Compound & Symmetry & System & measured & Theory & Remark & Result \\
\hline
TaW$_{2}$N$_{3}$ & P$\bar{6}$m2, hexagonal & - & - & r2SCAN meta-GGA & doubtful & basal-plane ρ$_{e}$-ph at 300 K 55.90 μΩ-cm; c-axis electron-phonon resistivity at 300 K 80.73 μΩ-cm; total EPC strength λ 1.945; electronic mean free path ℓ at 300 K 1.596 nm \\
L12 MgAg$_{3}$ & - & -0.8% isotropic strain within the (001) plane & - & DFT (PBEsol) & - & basal-plane ρ$_{e}$-ph at 300 K 2.988 μΩ-cm; c-axis electron-phonon resistivity at 300 K 2.937 μΩ-cm; total EPC strength λ 0.178; electronic mean free path ℓ at 300 K 29.34 nm \\
NiAs-type TiAs & - & - & - & DFT (PBEsol) & - & basal-plane ρ$_{e}$-ph at 300 K 51.70 μΩ-cm; c-axis electron-phonon resistivity at 300 K 26.11 μΩ-cm; total EPC strength λ 0.353; electronic mean free path ℓ at 300 K 3.536 nm \\
rock-salt TiN & Fm-3m & +1% uniaxial strain along [111] & unstrained TiN (NaCl type, Fm-3m): resistivity 22 μΩ cm & DFT (PBEsol) & - & basal-plane ρ$_{e}$-ph at 300 K 14.44 μΩ-cm; c-axis electron-phonon resistivity at 300 K 14.88 μΩ-cm; total EPC strength λ 0.680; electronic mean free path ℓ at 300 K 4.243 nm \\
Ti$_{2}$C & R$\bar{3}$m, rhombohedral & - & - & DFT (PBEsol) & - & basal-plane ρ$_{e}$-ph at 300 K 20.37 μΩ-cm; c-axis electron-phonon resistivity at 300 K 38.95 μΩ-cm; total EPC strength λ 0.323; electronic mean free path ℓ at 300 K 5.834 nm \\
WHfC$_{2}$ & P$\bar{6}$m2, hexagonal & - & - & r2SCAN meta-GGA & - & basal-plane ρ$_{e}$-ph at 300 K 55.20 μΩ-cm; c-axis electron-phonon resistivity at 300 K 140.2 μΩ-cm; total EPC strength λ 1.072; electronic mean free path ℓ at 300 K 1.881 nm \\
Pd & Fm-3m & +2.25% biaxial strain in the (001) plane & unstrained Pd (fcc, Fm-3m): resistivity 10.2 μΩ cm (298 K) & r2SCAN meta-GGA & - & basal-plane ρ$_{e}$-ph at 300 K 9.551 μΩ-cm; c-axis electron-phonon resistivity at 300 K 10.15 μΩ-cm; total EPC strength λ 0.425; electronic mean free path ℓ at 300 K 7.417 nm \\
MoRu$_{3}$ & P$\bar{6}$m2, hexagonal & - & - & r2SCAN meta-GGA & - & basal-plane ρ$_{e}$-ph at 300 K 16.21 μΩ-cm; c-axis electron-phonon resistivity at 300 K 22.85 μΩ-cm; total EPC strength λ 0.817; electronic mean free path ℓ at 300 K 4.023 nm \\
TaWMo & P3m1 & - & - & DFT (PBEsol) & - & basal-plane ρ$_{e}$-ph at 300 K 4.397 μΩ-cm; c-axis electron-phonon resistivity at 300 K 4.122 μΩ-cm; total EPC strength λ 0.213; electronic mean free path ℓ at 300 K 20.39 nm \\
fluorite-type TiH$_{2}$ & - & -3% isotropic strain within the (001) plane & unstrained TiH2 (Fm-3m): resistivity 71 μΩ cm (polycrystal, 298 K, AC impedance at 10 Hz) & DFT (PBEsol) & doubtful & basal-plane ρ$_{e}$-ph at 300 K 24.18 μΩ-cm; c-axis electron-phonon resistivity at 300 K 31.32 μΩ-cm; total EPC strength λ 0.276; electronic mean free path ℓ at 300 K 6.879 nm \\
PtNiAl$_{3}$ & P3m1, trigonal & - & - & r2SCAN meta-GGA & - & basal-plane ρ$_{e}$-ph at 300 K 4.995 μΩ-cm; c-axis electron-phonon resistivity at 300 K 7.828 μΩ-cm; total EPC strength λ 0.155; electronic mean free path ℓ at 300 K 30.00 nm \\
HfNbC$_{2}$ & P4/nmm, tetragonal & (2+2) SL & - & DFT (PBEsol) & doubtful: the k-mesh, or the interpolation on it, may be too coarse & basal-plane ρ$_{e}$-ph at 300 K 40.16 μΩ-cm; c-axis electron-phonon resistivity at 300 K 26.65 μΩ-cm; electronic mean free path ℓ at 300 K 4.108 nm \\
Cu$_{2}$Al$_{3}$ & P$\bar{3}$m1, trigonal & - & - & DFT (PBEsol) & - & basal-plane ρ$_{e}$-ph at 300 K 6.886 μΩ-cm; c-axis electron-phonon resistivity at 300 K 8.661 μΩ-cm; total EPC strength λ 0.244; electronic mean free path ℓ at 300 K 19.52 nm \\
TaAl$_{3}$ & P4/mmm, tetragonal & - & TaAl3 (I4/mmm): resistivity 141.9 μΩ cm & DFT (PBEsol) & - & basal-plane ρ$_{e}$-ph at 300 K 11.11 μΩ-cm; c-axis electron-phonon resistivity at 300 K 19.17 μΩ-cm; total EPC strength λ 0.391; electronic mean free path ℓ at 300 K 9.530 nm \\
B1 ScS & - & under uniaxial strain of +2.4% in the [001] direction, other dimensions fixed & unstrained ScS (Fm-3m): resistivity 20 μΩ cm (300 K); unstrained ScS (rocksalt, Fm-3m): electron–phonon coupling constant 0.61 (ceramic, by McMillan's formula, specific heat with McMillan formula) & DFT (PBEsol) & doubtful & basal-plane ρ$_{e}$-ph at 300 K 35.68 μΩ-cm; c-axis electron-phonon resistivity at 300 K 49.31 μΩ-cm; total EPC strength λ 1.095; electronic mean free path ℓ at 300 K 2.362 nm \\
V$_{2}$AlC & P6$_{3}$/mmc, hexagonal & lattice parameters set to Ti$_{2}$AlC values & unstrained V2AlC (P63/mmc): resistivity 25 μΩ cm (300 K), resistivity 26 μΩ cm (295 K) & DFT (PBEsol) & - & basal-plane ρ$_{e}$-ph at 300 K 25.01 μΩ-cm; c-axis electron-phonon resistivity at 300 K 43.14 μΩ-cm; total EPC strength λ 0.319; electronic mean free path ℓ at 300 K 4.914 nm \\
Zr2Ni & I4/mcm & - & - & DFT (PBEsol) & - & basal-plane ρ$_{e}$-ph at 300 K 63.23 μΩ-cm; c-axis electron-phonon resistivity at 300 K 72.25 μΩ-cm; total EPC strength λ 0.726; electronic mean free path ℓ at 300 K 2.303 nm \\
rock-salt LaS & Fm$\bar{3}$m, cubic & +1% isotropic strain within the (001) plane & unstrained LaS (NaCl type, Fm-3m): resistivity 30 μΩ cm; unstrained LaS (cubic, Fm-3m): resistivity 25 μΩ cm & DFT (PBEsol) & - & basal-plane ρ$_{e}$-ph at 300 K 15.29 μΩ-cm; c-axis electron-phonon resistivity at 300 K 14.03 μΩ-cm; total EPC strength λ 0.368; electronic mean free path ℓ at 300 K 7.911 nm \\
Ti2ZrC3 & P-3m1 & - & - & DFT (PBEsol) & - & basal-plane ρ$_{e}$-ph at 300 K 15.46 μΩ-cm; c-axis electron-phonon resistivity at 300 K 13.58 μΩ-cm; total EPC strength λ 0.198; electronic mean free path ℓ at 300 K 19.85 nm \\
ZrTiGe2 & R-3m & - & - & DFT (PBEsol) & - & basal-plane ρ$_{e}$-ph at 300 K 48.33 μΩ-cm; c-axis electron-phonon resistivity at 300 K 34.07 μΩ-cm; total EPC strength λ 0.220; electronic mean free path ℓ at 300 K 11.14 nm \\
WMoN & R3m & - & - & r2SCAN meta-GGA & - & basal-plane ρ$_{e}$-ph at 300 K 31.10 μΩ-cm; c-axis electron-phonon resistivity at 300 K 46.03 μΩ-cm; total EPC strength λ 0.668; electronic mean free path ℓ at 300 K 3.503 nm \\
AlB2-type ZrB2 & P6/mmm & - & resistivity 9.2 μΩ cm (298 K), resistivity 9.2 μΩ cm (AlB2 type, 293 K) & r2SCAN meta-GGA & - & basal-plane ρ$_{e}$-ph at 300 K 4.824 μΩ-cm; c-axis electron-phonon resistivity at 300 K 5.901 μΩ-cm; total EPC strength λ 0.126; electronic mean free path ℓ at 300 K 47.43 nm \\
hR3-CaSi$_{2}$ & - & - & resistivity 33.2 μΩ cm (3-layer polytype, polycrystal, 273 K) & r2SCAN meta-GGA & doubtful & basal-plane ρ$_{e}$-ph at 300 K 49.90 μΩ-cm; c-axis electron-phonon resistivity at 300 K 33.12 μΩ-cm; total EPC strength λ 0.157; electronic mean free path ℓ at 300 K 15.19 nm \\
Li & Im$\bar{3}$m, cubic & -1.5% isotropic strain within the (111) plane & unstrained Li (Im-3m): resistivity 8.55 μΩ cm (DC); unstrained Li (bcc, Im-3m): resistivity 8.55 μΩ cm (273 K); unstrained Li (phase not stated): electron–phonon coupling constant 0.41 (empirical, from tunnelling, Tc and specific heat) & DFT (PBEsol) & - & basal-plane ρ$_{e}$-ph at 300 K 11.08 μΩ-cm; c-axis electron-phonon resistivity at 300 K 12.02 μΩ-cm; total EPC strength λ 0.499; electronic mean free path ℓ at 300 K 11.26 nm \\